- Sr₂C₃ON₄(CO₃) (P1): r2SCAN+rVV10 cell volume per atom 11.8 Å³/atom
- CsMoI₄ (R3m): r2SCAN+rVV10 ρ 4.81 g/cm³, energy relative to competing phases 57 meV atom⁻¹, E_coh 2.92 eV atom⁻¹
- Li₄PdBr₂ (R3̄m): optB86b-vdW (remark: the crystal is unstable) energy required to release solid Br 2.49 eV per Br atom
- CaMgZnN₂ (P3m1): r²SCAN ρ 4.16 g/cm³, energy relative to competing phases -8 meV atom⁻¹, E_coh 3.76 eV atom⁻¹
- elpasolite Cs₂NaScF₆: an optimally tuned hybrid (PBE-based, with a spin-orbit correction) offset of the lowest direct gap above the band gap, calculated with the optimally tuned hybrid 0.00 eV
- K₂ReCl₆ (P4/mmm): HSE06 calculated energy band gap 0.09 eV
- NaAlCrF6 (Pc): r2SCAN+U ΔEf -3.29 eV atom⁻¹
- Li₇PO₂ (P6/mmm): a learned potential, on a structure that the potential relaxed and DFT didn't V_MLIP (MLIP-relaxed geometry, not DFT-relaxed) 11.21 Å³/atom, energy of formation ΔEf from a machine-learned interatomic potential at the geometry optimized with that potential rather than DFT -1.489 eV atom⁻¹, machine-learned force field energy above the hull of competing phases (MLFF-optimised geometry, not optimised by DFT) 89 meV atom⁻¹
- MgV4O5 (R3m): r2SCAN+U cell volume per atom 9.9 Å³/atom
- tetragonal LiBO₂: r2SCANh cell volume per atom 7.1 Å³/atom; vs experimental value: LiBO2 (P21/c): volume = 9.26 Å³/atom (diffraction)
- BaAg₂Ge₂ (I4/mmm): r2SCAN+rVV10 shear modulus of elasticity 37 GPa, Young's modulus E 94 GPa
- Sc₂NiB₂ (Pmmm): PBE calculated energy band gap 0.00 eV
- ScTc₂Si (Fm3̄m): r²SCAN cell volume per atom 14.6 Å³/atom
- Ca₃Mn₂Ag₂Bi₄ (C2): r2SCAN+rVV10 ΔEf -0.46 eV atom⁻¹
- Na₂IrH₇ (Cmcm): r²SCAN calculated energy band gap 4.57 eV
- LiVPO₃F₄ (P1): r2SCAN+U ρ 2.58 g/cm³, energy relative to competing phases 48 meV atom⁻¹
- TlAg₅Se₃ (P4/nbm): r²SCAN calculated energy band gap 0.00 eV
- CaCuP (P6₃/mmc): HSE06 cell volume per atom 18.7 Å³/atom
- Ba₂BiCoO₆ (I4/mmm): r2SCAN+U ΔEf -2.00 eV atom⁻¹
- HfBrCl (C2/m): r2SCAN+rVV10 cell volume per atom 23.3 Å³/atom
- Mn₃V₂O₈ (C2/m): r2SCAN+U ρ 4.66 g/cm³
- Rb₂CrI₂Cl₂ (Cmce): r2SCAN+rVV10 ρ 3.93 g/cm³, energy relative to competing phases -25 meV atom⁻¹, E_coh 3.21 eV atom⁻¹
- NaSbTe₂ (P6₃mc): DD-r2SCANH with spin-orbit coupling difference between the lowest direct and fundamental band gaps (E_dir − Eg) in DD-r2SCANH 0.24 eV
- Rb₃RuO₄ (I4̄2m): r²SCAN ΔEf -1.38 eV atom⁻¹
- Ti₂Fe₄Zn (P6/mmm): r²SCAN ΔEf -0.07 eV atom⁻¹
- ScVNi₂Sb₂ (R3m): r²SCAN cell volume per atom 17.9 Å³/atom
- LiYb₂In₃ (P3m1): r²SCAN cell volume per atom 25.6 Å³/atom
- BaEuTe₄ (P4/nbm): PBE ΔEf -1.17 eV atom⁻¹
- UPt₂ (Cmcm): PBE cell volume per atom 19.5 Å³/atom; vs experimental value: volume = 18.61 Å³/atom (diffraction)
- BaThF6 (P-6m2): r²SCAN ΔEf -4.30 eV atom⁻¹
- Rb₂KCdF₅ (P4/mmm): r²SCAN ρ 3.85 g/cm³, energy relative to competing phases 32 meV atom⁻¹, E_coh 3.64 eV atom⁻¹
- KMn₄NCl₆ (F4̄3m): r2SCAN+U ρ 2.72 g/cm³, energy relative to competing phases 61 meV atom⁻¹